Calculated properties

r2SCAN+D4 predicts that orthorhombic GeS (Pnma) has a volume of 21.3 Å³/atom. In the lab, GeS (Pnma) shows a volume of 20.48 Å³/atom (diffraction). phonons alone in PBEsol, at 300 K predicts that SrRu2P2 (No. 139) has a 300 K mean free path of conduction electrons of 8.6 nm. DD-r2SCANH with spin-orbit coupling predicts that Rb2CdCr2O8·2H2O (No. 2) has a theoretical bandgap of 5.94 eV. r2SCAN+rVV10 predicts that Cs2SrI2Cl2 (No. 139) has a highest Γ-point phonon frequency without LO–TO splitting of 256 cm^-1, a frequency of the most intense IR-active mode of 256 cm^-1, a fraction of the total IR intensity in the strongest line of 48 %, an integrated intensity of the strongest infrared band of 297 km/mol per formula unit and a volume-normalized sum of all IR mode intensities of 2.06 km/mol per Å³.